Computed values

With r2SCANh, we obtain for Hf3TiO8 (P2/m) a calculated smallest valence-to-conduction band gap at the same k-point of 3.632 eV. In the lab, BaZrO3 (Pm-3m) shows a smallest direct gap of 4.89 eV (cubic perovskite, UV-visible transmittance). With GW (G0W0@LDA), we obtain for cubic barium zirconium oxide (Pm-3m) a calculated smallest valence-to-conduction band gap at the same k-point of 5.052 eV. Calculations on Ga2PSb (R3m) (at 8 GPa) with HSE03 yield a calculated smallest valence-to-conduction band gap at the same k-point of 0.281 eV. With DFT (LDA), we obtain for Sb2SSeTe (R3m) (-0.75% biaxial strain in the (0001) plane) a calculated smallest valence-to-conduction band gap at the same k-point of 0.586 eV.